DFT results

Within r²SCAN, Nb3Mo3C4 (P4mm) is found to have a density of states within about 0.2 eV of the Fermi level of 0.459 states/eV per atom.
SnSi4C7 (P-6) was studied in PBE+D3 (remark: doubtful: the gap is so narrow that the bands may be inverted), where its mean electron effective mass equals 0.05 electron masses.
Within r²SCAN, ordered Si0.5Ge0.5 (C2/m) is found to have a volume of 21 Å³ per atom.
Sr2Hf2SiCl5 (Immm) (-0.5% biaxial strain in the (010) plane) was studied in PBEsol, where its lattice constant a equals 3.876 Å, its lattice constant b equals 7.563 Å, its lattice constant c equals 15.94 Å, its density equals 5.243 g/cm³, its mean distance to the nearest neighbour equals 2.661 Å and its shortest distance from Si to its first shell of neighbours equals 2.533 Å.
A 2D slab of zirconium molybdate (uniaxially strained in-plane by +1.6%, normal to a shortest lattice vector) was studied in PBEsol (remark: doubtful), where its hole mass (harmonic mean over directions) equals 5.925 m_e.
cassiterite (stannic oxide) (under uniaxial strain of -2% in the [001] direction) was studied in SevenNet-l3i5+D3(BJ) (machine-learned potential), where its energy relative to the unstrained cell equals 4.412 meV/atom and its uniaxial stress, positive in tension equals -5.756 GPa.
Within MACE-MPA-0 (machine-learned potential), Pb2HfTiO6 (Pmm2) is found to have a volume of 14 Å³ per atom.
ordered Cd0.375Zn0.625 (Pmm2) (external pressure of 12 GPa) was studied in PBEsol, where its lattice constant a equals 2.797 Å, its lattice constant b equals 8.799 Å, its lattice constant c equals 4.823 Å, its density equals 9.292 g/cm³, its mean distance to the nearest neighbour equals 2.675 Å and its shortest distance from Cd to its first shell of neighbours equals 2.675 Å.
AgAu2 (Cmcm) was studied in PBE, where its volume equals 18 Å³ per atom.
Within GFN1-xTB (tight binding), ordered Ga0.2Al0.8P (I-4m2) (-0.5% equibiaxial strain in (001)) is found to have an energy relative to the unstrained cell of 0.346 meV/atom and a mean in-plane stress, positive in tension of -0.519 GPa.
zinc-blende germanium carbide (under uniaxial strain of +1.2% in the [111] direction) was studied in PBE, where its energy relative to the unstrained cell equals 2.171 meV/atom and its uniaxial stress, positive in tension equals 4.754 GPa.
Within r²SCAN, YHg (Fm-3m) is found to have a volume of 29 Å³ per atom. Experimentally, YHg (Pm-3m) has a volume of 24.96 Å³/atom (diffraction).
Within PBE, manganese aluminum (P4/mmm) is found to have a net magnetic moment of 1.2 μB per atom.
Zr2TiN3 (P-3m1) (-1.5% (0001) biaxial strain, out-of-plane dimension fixed) was studied in PBEsol, where its density of states within about 0.2 eV of the Fermi level equals 0.329 states/eV per atom, its energy relative to the unstrained cell equals 10.09 meV/atom and its mean in-plane stress, positive in tension equals -9.898 GPa.
Within PBEsol, PtCu (Pm-3m) (external pressure of 12 GPa) is found to have a density of states within about 0.2 eV of the Fermi level of 1.076 states/eV per atom and a mean Fermi velocity of 3.105 10⁵ m/s.
Hf2SiGeO8 (P2/m) was studied in HSE06, where its calculated smallest direct gap equals 3.497 eV.